Calculated properties

Calculations on HfV3O6 (R-3) with PBEsol yield a calculated band gap of 1.04 eV. Calculations on TiSiO4 (titanium orthosilicate) (I4_1/a) (+1.5% uniaxial strain along [110]) with LDA yield a calculated band gap of 2.38 eV. With PBEsol, we obtain for RhSb2 (rhodium diantimonide) (P2_1/c) (+1.2% uniaxial strain along [100]) a calculated band gap of 0.00 eV. With SCAN0, we obtain for CuCd2GaS4 (I-42m) a calculated band gap of 2.75 eV. With SG4, we obtain for Tl2ZnF4 (I4/mmm) a calculated band gap of 3.50 eV. Calculations on Lu2CCl2 (R-3m) (at 2 GPa) with LDA (VWN) yield a calculated band gap of 0.77 eV. With HSE06, we obtain for chalcopyrite AIS (-1.5% uniaxial strain along [110]) a calculated band gap of 1.56 eV. In the lab, unstrained AgInS2 (tetragonal chalcopyrite, I-42d) shows a band gap of 1.87 eV. With HSE06, we obtain for Sc4InGaN2 (P-6m2) a calculated band gap of 0.00 eV. With GW (G₀W₀@PBEsol), we obtain for Pt3Al (Pm-3m) a calculated band gap of 0.00 eV. Calculations on B6NP5 (Pmm2) with WC yield a calculated band gap of 0.88 eV. Calculations on La2Mn17 (R-3m) with PBEsol+DMFT yield a calculated band gap of 0.00 eV. With rSCAN, we obtain for beta-molybdenum disilicide (P6_222) (+0.8% biaxial strain in the (10-10) plane) a calculated band gap of 0.15 eV. Calculations on ScSb3Se4Te2 (Cm) with revPBE0 yield a calculated band gap of 1.54 eV. With rev-vdW-DF2, we obtain for tellurite (tellurium dioxide) (at 4 GPa) a calculated band gap of 1.90 eV. In experiments on TeO2 (Pbca) at ambient pressure, the optical gap is 3.7 eV (optical absorption). Calculations on ordered MgS0.5Te0.5 (P1) with LAK yield a calculated band gap of 2.67 eV. Calculations on CaAgAsS4 (I-4) (I-4 order with 78% unlike pairs) with HSE06 (remark: doubtful: the cells may differ in a second way, such as a distortion that only some of them made, so their differences needn't come from the stated change) yield a calculated band gap of 2.24 eV.